monoclinic Au₂HgSiSSe₃ (Cm) was studied in r2SCAN-L (remark: doubtful), where its electron band mass equals 0.44 mₑ.
Within vdW-DF2, trigonal In₃Ag₂Co₂Sb₃ (P3m1) (external pressure of 8 GPa) is found to have a density of electronic states g(E) within roughly 0.2 eV on either side of the Fermi level of 0.604 states/eV per atom.
cubic PaRu₂In (Fm3̄m) (+1.6% isotropic strain within the (001) plane) was studied in PBEsol (remark: doubtful: the average over energy may be far from the value at the Fermi level itself, and can even change the other way), where its density of electronic states g(E) within roughly 0.2 eV on either side of the Fermi level equals 0.853 states/eV per atom and its mean Fermi speed equals 1.721 10⁵ m/s.
Ti5Ir7 (P-3m1) was studied in SevenNet-l3i5 (machine-learned potential), where its min. optical phonon freq. at Γ (imag. as negative) equals -53.28 cm^-1.
Within MACE-MPA-0 (machine-learned potential), tetragonal Ti₄Cu₃ (I4/mmm) is found to have a volume per atom of 14.8 Å3/atom.
tetragonal mercury(I) iodide (I4/mmm) (external pressure of 2 GPa) was studied in r2SCAN+D3(BJ), where its orientationally averaged effective hole mass (harmonic average) equals 0.410 mₑ.
Experimentally, Bi2Te3 (R-3m) has a hole mass of 0.21 m_e (300 K), a shear modulus of 18 GPa (polycrystal, 300 K, resonant ultrasound) and a Young's modulus of 32.4 GPa (single crystal, bulk, nanoindentation). Within rev-vdW-DF2, monoclinic bismuth(III) telluride (C2/m) (remark: doubtful: it relaxed to a cell whose proportions differ from the given one's by over 8%) is found to have an orientationally averaged effective hole mass (harmonic average) of 0.200 mₑ, an arithmetic mean of the Voigt and Reuss shear moduli of 12.29 GPa, an E_VRH of 32.02 GPa, a C11 of 54.50 GPa and a C12 of 19.86 GPa.
tetragonal InPd₆Te (P4/mmm) (-1% strain applied along the [110] axis) was studied in MVS, where its theoretical bandgap equals 0.00 eV.
Ga3PAsSb (P3m1) (+2% uniaxial strain along [0001]) was studied in PBEsol, where its theoretical bandgap equals 0.00 eV.
Within PET-OMAD-S (machine-learned potential), Cu4Cd3GeBi4 (P-43m) (remark: without LO-TO splitting) is found to have a top zone-centre optical mode of 155 cm^-1.
orthorhombic Mg₂In₄AlZnSn₄ (I222) (-1.5% isotropic strain within the (010) plane) was studied in r2SCAN, where its d_max from In to its first coordination shell equals 3.320 Å and its lattice strain perpendicular to the (010) planes equals 0.875 %.
Within SevenNet-l3i5 (machine-learned potential), rhombohedral MgCd₂Sn₂S₅ (R3̄m) is found to have a formation energy from the elements of -0.62 eV per atom.